Calculated properties

CaYSe2 (space group P4/mmm) was studied in optB88-vdW, where its calculated energy gap equals 0.00 eV.
ordered Hf₀.₅Zr₀.₅GeO₄ (space group I-4m2) was studied in PET-MAD-S 1.6 (machine-learned potential), where its VRH shear modulus G equals 92.87 GPa, its modulus of elasticity (Hill average) equals 243.4 GPa, its elastic constant C11 equals 376.8 GPa, its elastic constant C12 equals 81.36 GPa, its elastic constant C13 equals 143.8 GPa and its elastic constant C33 equals 460.7 GPa.
Within MN15, ordered Ga₀.₂₅Al₀.₇₅N (space group R-3m) ((0001) plane strained biaxially by -2%) is found to have a calculated minimum direct band gap of 7.845 eV. As measured, Ga0.25Al0.75N (alloy, wurtzite, P63mc) has a band gap of 5.25 eV (film, 300 K, deep-UV photoluminescence).
ferroelectric orthorhombic zirconia ((010) plane strained biaxially by -1%) was studied in DFT (r2SCAN), where its average volume per atom equals 11.2 Å³ per atom. When unstrained ZrO2 (Pca21) is measured, the volume is 11.28 Å³/atom (diffraction).
Br6 Na2 Pb1 Sr1 (space group R3) was studied in DFT (LDA), where its average volume per atom equals 30.9 Å³ per atom.
ReFePd (space group P3m1) was studied in DFT-PBEsol (remark: not the ground state; doubtful), where its calculated energy gap equals 0.00 eV.
ordered BaS₀.₅Te₀.₅ (space group R-3m) was studied in DFT-PBEsol, where its average volume per atom equals 36.4 Å³ per atom.
Within DFT-PBEsol, Pb2 Sn2 Te5 Zn1 (space group Imm2) (remark: without LO-TO splitting) is found to have a top zone-centre optical mode of 129 cm^-1.
Hf2 Pt1 S8 Sn1 (space group C2/m) was studied in DFT (r2SCAN), where its average volume per atom equals 22.5 Å³ per atom.
Within DFT (r2SCAN), Se5 Sn2 (space group C2/m) (remark: without LO-TO splitting) is found to have a top zone-centre optical mode of 224 cm^-1.
Ag1 Cs1 K1 Sb1 (space group P2₁/m) ((001) plane strained biaxially by -3.6%) was studied in MACE-MPA-0 (machine-learned potential), where its E(ε) − E(0) equals 4.004 meV per atom and its average of the two in-plane principal stresses (tension taken as positive) equals -0.325 GPa.
Within DFT (LDA), rocksalt tin telluride (-2.25% axial strain along [001] at fixed cross-section) (remark: without LO-TO splitting) is found to have a top zone-centre optical mode of 59 cm^-1. In the lab, unstrained SnTe (rock salt, Fm-3m) shows a zone-centre TO phonon of 3.2 meV (4 K).
Al1 Cr1 Ni1 Ti1 (space group F-43m) (+2.4% axial strain along [001] at fixed cross-section) was studied in MACE-MPA-0 (machine-learned potential) (remark: without LO-TO splitting), where its top zone-centre optical mode equals 285 cm^-1.
Within optPBE-vdW, Ca2 Pd3 Si1 (space group R-3m) is found to have a lowest Γ-point phonon frequency excluding acoustic modes (imaginary reported as negative) of 73.29 cm^-1.
Within DFT (r2SCAN), Pd2 Si4 Ti1 V1 (space group P4/mmm) is found to have a B0 of 166 GPa.
Within hybrid DFT (HSE06), Sr2MnWO6 (space group I4/m) (remark: not the ground state) is found to have a largest single-site spin moment (m_max) of 4.389 μB. In the lab, Sr2MnWO6 (P21/c) shows an ordered moment of 4.54 μB (for Mn, 2.4 K, neutron powder diffraction).
Ag2 Fr1 Rb1 Te2 (space group P-3m1) was studied in DFT (r2SCAN), where its electron effective mass equals 0.10 m0.
Ag1 Al1 Cu1 (space group Cc) was studied in PET-OMat-S (machine-learned potential) (remark: without LO-TO splitting), where its top zone-centre optical mode equals 301 cm^-1.
Within M06-HF, AgAlSiS4 (space group I-4) is found to have a calculated energy gap of 8.99 eV.
Rb2CdGeSe4 (space group I-42m) was studied in PET-OMat-S (machine-learned potential), where its lowest Γ-point phonon frequency excluding acoustic modes (imaginary reported as negative) equals 44.23 cm^-1.
P1 Si1 Ta1 (space group P4/nmm) was studied in DFT (r2SCAN), where its average volume per atom equals 15.1 Å³ per atom.
ordered YRh₂Al₀.₅Ga₁.₅ (space group Amm2) was studied in DFT-PBEsol, where its B0 equals 131 GPa.
I6 Lu1 Sb1 (space group C2) (+2% (001) biaxial strain, out-of-plane dimension fixed) was studied in r2SCAN+D3(BJ), where its lowest Γ-point phonon frequency excluding acoustic modes (imaginary reported as negative) equals 32.13 cm^-1.
Within rev-vdW-DF2, Au3 Te4 V1 (space group P-43m) (remark: without LO-TO splitting) is found to have a top zone-centre optical mode of 222 cm^-1.